Calculated properties

Crystal; Symmetry; Case; Theory; Average volume per atom [Å³ per atom]; lab value
intermetallic Na2MgSn; No. 194; ε_biax = -1.5% in the (0001) plane; DFT-PBEsol; 26; unstrained Na2MgSn (P63/mmc): volume 27.85 Å³/atom (293 K, diffraction)